Computed values

DFT (r2SCAN) predicts that Ag₃Ge₅As₆ in I4̄, no. 82 has a theoretical minimum direct band gap of 0.75 eV. DFT (r2SCAN) gives Si₁₂B₁₃O₂₄N₁₃ in P6̄, no. 174 a theoretical minimum direct band gap of 4.27 eV. r2SCANh gives CdSiAs₂ (cadmium silicon diarsenide) in Pna2₁, no. 33 a theoretical minimum direct band gap of 1.74 eV, a mass per unit volume of 5.05 g/cm³ and a ΔE vs. competing phases of -48 meV atom⁻¹. Experiment gives CdSiAs2 (I-42d) a band gap of 1.6 eV. Experiment gives CdSiAs2 (chalcopyrite, I-42d) a density of 5.117 g/cm³ (X-ray). hybrid DFT (HSE06) predicts that Mg₃(AsO₄)₂ (trimagnesium diarsenate) in P4₃32, no. 212 has a theoretical minimum direct band gap of 5.26 eV, a mass per unit volume of 4.16 g/cm³ and a ΔE vs. competing phases of 38 meV atom⁻¹.